First-principles data

Crystal	Symmetry	Case	Theory	Result	experiment
Mo2ZnN	P63/mmc, No. 194	-	r2SCAN	density 8.976 g/cm³; mean distance to the nearest neighbour 2.310 Å; lattice constant a 2.805 Å; lattice constant c 14.73 Å; mean distance from the Mo site to its 3 nearest neighbours 2.152 Å	-
C24H28N2O4	C2/c, No. 15	at a pressure of 1 GPa	r²SCAN+D3(BJ)	volume 8.4 Å³ per atom	C24H28N2O4 (C2/c) at ambient pressure: volume = 9.47 Å³/atom (173 K, diffraction)
Sc4SeSTe4	Pm	-	r²SCAN+D3(BJ)	theoretical smallest direct gap 1.038 eV	-
Ca2Ta2O7	Fd-3m, No. 227	[111] axis strained uniaxially by -0.8%	HSE06	electron effective mass 0.69 electron masses	-